First-principles data

Calculations on CoAl (space group #59) with v2-sregTM yield a density of states within about 0.2 eV of the Fermi level of 0.785 states/eV per atom, a mean Fermi velocity of 2.391 10⁵ m/s, a spin polarisation near the Fermi level of -18.64 % and a largest spin moment on one atom of 0.230 μB.
Calculations on PtPdGeSi (space group #31) with r²SCAN+rVV10 yield a density of states within about 0.2 eV of the Fermi level of 0.241 states/eV per atom.
With GFN1-xTB (tight binding), we obtain for 2H-NbS2 ([1-100]–[0001] shear strain: +6.75%) a density of states within about 0.2 eV of the Fermi level of 1.067 states/eV per atom, an energy relative to the unstrained cell of -15.29 meV/atom and a shear stress of -0.927 GPa.
With r2SCAN, we obtain for Al3BP3Sb (space group #156) a density of states within about 0.2 eV of the Fermi level of 0.133 states/eV per atom.
Calculations on Ca3CoO6 (space group #12) with r2SCAN yield a density of states within about 0.2 eV of the Fermi level of 0.519 states/eV per atom, a spin polarisation near the Fermi level of -99.98 % and a largest spin moment on one atom of 1.716 μB.
With WC, we obtain for ScZrGe2As2 (space group P4mm) a density of states within about 0.2 eV of the Fermi level of 0.510 states/eV per atom.
With BLYP, we obtain for In (space group I4/mmm) (remark: doubtful) a density of states within about 0.2 eV of the Fermi level of 0.554 states/eV per atom, a mean Fermi velocity of 11.73 10⁵ m/s, a Drude plasma energy (mean over directions) of 8.473 eV and a resistivity times mean free path, ρλ (mean over directions) of 8.950 10⁻¹⁶ Ω m². Measurements on it find a plasma energy of 10.9 eV (unrestricted Drude plus two-Lorentz fit).
With HSE06, we obtain for W2Ti2CuAl3 (space group #99) a density of states within about 0.2 eV of the Fermi level of 0.573 states/eV per atom.
With r2SCAN, we obtain for Ca2Ag2Al (space group #71) a density of states within about 0.2 eV of the Fermi level of 0.413 states/eV per atom.
Calculations on Mo7Al (space group #65) with r2SCAN yield a density of states within about 0.2 eV of the Fermi level of 0.725 states/eV per atom.
With PBEsol, we obtain for In5Zn (space group #12) a density of states within about 0.2 eV of the Fermi level of 0.389 states/eV per atom, a Drude plasma energy (mean over directions) of 9.896 eV and a resistivity times mean free path, ρλ (mean over directions) of 7.742 10⁻¹⁶ Ω m².
Calculations on orthorhombic SrCuO2 (-1% biaxial strain parallel to (010)) with PBEsol (remark: doubtful: a missing or small moment may come from starting with too little spin, or none) yield a density of states within about 0.2 eV of the Fermi level of 0.171 states/eV per atom.